DFT (r2SCAN) gives YAgOS (R-3m) a directional harmonic mean hole mass ⟨1/mh*⟩⁻¹ of 1.428 mₑ. hybrid DFT (HSE06) gives AgCuIn2Se4 (I-4) (+4.5% shear strain between [001] and [100]) a theoretical bandgap of 0.79 eV. Experiment gives AgCuIn2Se4 (alloy, I-42d) a band gap of 1.09 eV (film, 300 K, optical transmission). LAK predicts that Sn2CdAs2 (R-3m) has an average DOS within approximately ±0.2 eV of the Fermi level of 0.263 states/eV per atom. BEEF-vdW predicts that 1T-HfS2 (P-3m1) (-1.5% uniaxial strain along [11-20]) has a strain-induced change in total energy of 2.262 meV atom⁻¹ and a longitudinal stress in uniaxial tension (+) or compression (−) of -1.958 GPa. BEEF-vdW predicts that SnZr (P4/mmm) has a V/N of 22.7 Å³/atom. PET-MAD-S 1.6 (machine-learned potential) predicts that Ga3Y2N5 (Imm2) has a bulk modulus K of 154 GPa. hybrid DFT (HSE06) gives AlSiO3 (P-31m) (same cell size and shape as InSiO3) a theoretical bandgap of 3.95 eV. DFT (r2SCAN) predicts that GaCu2La (R-3m) has a min. optical phonon freq. at Γ (imag. as negative) of 70.85 cm-1. AFQMC predicts that CuAlS2 (P3m1) has a cohesive energy of 4.218 eV/atom. PET-OMAD-S (machine-learned potential) predicts that AlGaAu3Sb5 (R3m) has a bulk modulus K of 58 GPa. DFT (PBEsol) predicts that Sr2AsCl (R-3m) (under biaxial strain of +2% in the (0001) plane) (remark: without LO-TO splitting) has a highest Γ-point phonon frequency of 157 cm-1. evGW0@r²SCAN predicts that MgZnSe2 (I-42d) has a theoretical bandgap of 3.66 eV. DFT (PBEsol) predicts that AlAuYLi (F-43m) has a Hill shear modulus of 45.47 GPa, a Young's modulus (Voigt–Reuss–Hill average) of 116.5 GPa, a C11 of 132.6 GPa, a C12 of 66.24 GPa and a C44 of 56.17 GPa. r²SCAN+D3(BJ) predicts that CaSr3N2F2 (R-3m) has an orientationally averaged electronic relative permittivity εr,∞ of 4.206 and a polarization-averaged long-wavelength refractive index of 2.051. DFT (r2SCAN) predicts that Ta3Nb (Fm-3m) has a lattice parameter a of 6.609 Å, a density of 14.63 g/cm^3 and a mean distance to the closest neighbouring atom of 2.862 Å. DFT (r2SCAN) predicts that GaZr2N (P6_3/mmc) has an average DOS within approximately ±0.2 eV of the Fermi level of 0.316 states/eV per atom. DFT (r2SCAN) gives Cu5Rh (P4/mmm) an average DOS within approximately ±0.2 eV of the Fermi level of 0.637 states/eV per atom. DFT (r2SCAN) predicts that Zn4TeSe3 (Pm-3m) has an E_f of -0.41 eV/atom. hybrid DFT (HSE06) predicts that Al2V2NbTa (Imm2) has a theoretical bandgap of 0.00 eV. DFT (PBEsol) predicts that Ga2CdSe2Te2 (C2) (same cell size and shape as MgGa2Se2Te2) has a min. optical phonon freq. at Γ (imag. as negative) of 51.51 cm-1. DFT (PBEsol) gives half-Heusler CoZrAs (remark: doubtful) an effective mass of electrons of 2.30 mₑ. DFT (r2SCAN) predicts that FeAl (Imma) (at 4 GPa) (remark: doubtful: the cells may differ in a second way, such as a distortion that only some of them made, so their differences needn't come from the stated change) has a lattice parameter a of 2.882 Å, a unit-cell parameter b of 4.131 Å, a c of 8.376 Å, a density of 5.516 g/cm^3, a mean distance to the closest neighbouring atom of 2.444 Å and a min. Fe–1NN distance of 2.360 Å. When FeAl (Pm-3m) at ambient pressure is measured, the density is 5.6 g/cm³. SCAN+rVV10 gives Cd3Te2Se (Cm) (remark: doubtful: it includes the strain energy of another functional's geometry) an E_mix (ref. CdSe and CdTe, both R3m) of 12.99 meV atom⁻¹. DFT (PBEsol) gives Al2InTi3 (P4/mmm) a bulk modulus K of 116 GPa.